Within DFT-r2SCAN, InGaSe₃ (R32) (same cell size and shape as InGaS₃) is found to have a shear modulus (Hill average) of 27.81 GPa, a Young's modulus (Hill average) of 78.19 GPa, an elastic constant C11 of 188.4 GPa, an elastic constant C12 of 130.2 GPa and an elastic constant C13 of 109.2 GPa. Within DFT-r2SCAN, PtCo₃Ge₂Si₂ (Pm) (-2% strain applied along the [001] axis) is found to have a density of states within about 0.2 eV of the Fermi level of 0.415 states/eV per atom, an energy relative to the unstrained cell of 3.560 meV/atom and a uniaxial stress, positive in tension of -4.004 GPa. Within CHGNet 0.3.0 (machine-learned potential), YBiV2O8 (I-4m2) (-3% biaxial strain in the (110) plane) is found to have an energy relative to the unstrained cell of 8.853 meV/atom and a mean in-plane stress, positive in tension of -3.329 GPa. AlBN₂ (P6̄2m) (pressurized to 2 GPa) was studied in rev-vdW-DF2, where its change in volume equals -5.001 %. Within DFT-PBEsol, NaNiO2 (P21/c) is found to have a lattice constant a of 5.403 Å, a lattice constant b of 3.006 Å, a lattice constant c of 5.036 Å, a density of 4.824 g/cm³, a mean distance to the nearest neighbour of 2.001 Å and a β of the conventional cell of 106.9 °. In experiments on NaNiO2 (monoclinic low-temperature form, C2/m), the density is 4.72 g/cm³. Within rev-vdW-DF2, AlBAs₂ (Cmm2) is found to have a density of 3.436 g/cm³, a mean distance to the nearest neighbour of 2.068 Å, a lattice constant a of 3.693 Å, a lattice constant b of 7.457 Å, a lattice constant c of 6.586 Å and a mean distance from the As site to its first shell of neighbours of 2.024 Å. Ge2N2O (Imm2) was studied in DFT-PBE, where its lattice constant a equals 3.101 Å, its lattice constant b equals 9.329 Å, its lattice constant c equals 4.933 Å, its density equals 4.405 g/cm³, its mean distance to the nearest neighbour equals 1.808 Å and its shortest distance from Ge to its first shell of neighbours equals 1.782 Å. Within DFT-r2SCAN, θ-CuGa₂ is found to have a density of states within about 0.2 eV of the Fermi level of 0.243 states/eV per atom and a mean Fermi velocity of 11.12 10⁵ m/s. CeN (Fm-3m) was studied in DFT-PBEsol, where its calculated band gap equals 0.0 eV. In the lab, it shows a band gap of 0 eV (a metal, no gap). Within DFT-PBEsol, Sr₆GaP₅ (P6₃/mcm) is found to have a density of 3.357 g/cm³, a mean distance to the nearest neighbour of 2.749 Å, a lattice constant a of 7.592 Å, a lattice constant c of 14.87 Å and a mean distance from the P site to its first shell of neighbours of 2.845 Å. Within HSE06@PBE, tetragonal TlInTe2 (I4/mcm) is found to have a calculated smallest direct gap of 1.143 eV. rock-salt TiN (Fm3̄m) was studied in DFT-PBEsol, where its volume equals 9 Å³ per atom. Experimentally, it has a volume of 9.49 Å³/atom (diffraction). wurtzite CuI was studied in GFN1-xTB (tight binding), where its bulk modulus equals 53 GPa. When CuI (F-43m) is measured, the bulk modulus is 36.6 GPa (powder, high-pressure neutron diffraction). Within DFT-PBEsol, a freestanding sheet of SnZrS₄ is found to have a formation energy of -0.9 eV per atom. AlB2-type YB2 (P6/mmm) (+2% biaxial strain in the (0001) plane) was studied in DFT-r2SCAN, where its volume equals 13 Å³ per atom. Experiment gives unstrained YB2 (P6/mmm) a volume of 11.98 Å³/atom (diffraction). rock-salt NaBr (Fm3̄m) (-2.4% (001) biaxial strain) was studied in LAK, where its hole mass (harmonic mean over directions) equals 1.006 m_e, its energy relative to the unstrained cell equals 7.196 meV/atom and its mean in-plane stress, positive in tension equals -1.980 GPa. Within WC, L12 TiPt₃ (+1% biaxial strain in (110), no Poisson relaxation) (remark: doubtful: the k-mesh, or the interpolation on it, may be too coarse) is found to have a density of states within about 0.2 eV of the Fermi level of 0.364 states/eV per atom. Pd3Cu (Pmmm) was studied in WC, where its density of states within about 0.2 eV of the Fermi level equals 1.445 states/eV per atom and its mean Fermi velocity equals 2.283 10⁵ m/s. Within DFT (LDA), 1T-PtSe₂ (remark: doubtful: it relaxed to a cell whose proportions differ from the given one's by over 8%) is found to have a density of states within about 0.2 eV of the Fermi level of 0.280 states/eV per atom and a mean Fermi velocity of 4.788 10⁵ m/s. HfZrTi₂O₈ (Pm) (-1.5% strain applied along the [010] axis) was studied in DFT-PBEsol, where its volume equals 11 Å³ per atom. calcite-type AlBO₃ (R3̄c) (+3% (0001) biaxial strain) was studied in GW (G0W0 from PBE), where its calculated band gap equals 8.3 eV. Within MACE-MPA-0 (machine-learned potential), WSiC₂ (P6₃mc) is found to have an elastic constant C44 of 79.90 GPa. Zn₂NCl (P3m1) (+3% biaxial strain in (0001), no Poisson relaxation) was studied in PBE+D3(BJ), where its energy relative to the unstrained cell equals 16.85 meV/atom and its mean in-plane stress, positive in tension equals 5.142 GPa. Within PBE0@PBE, K₃TaNb₂O₉ (Cm) (+3% (001) biaxial strain) is found to have a calculated band gap of 4.8 eV.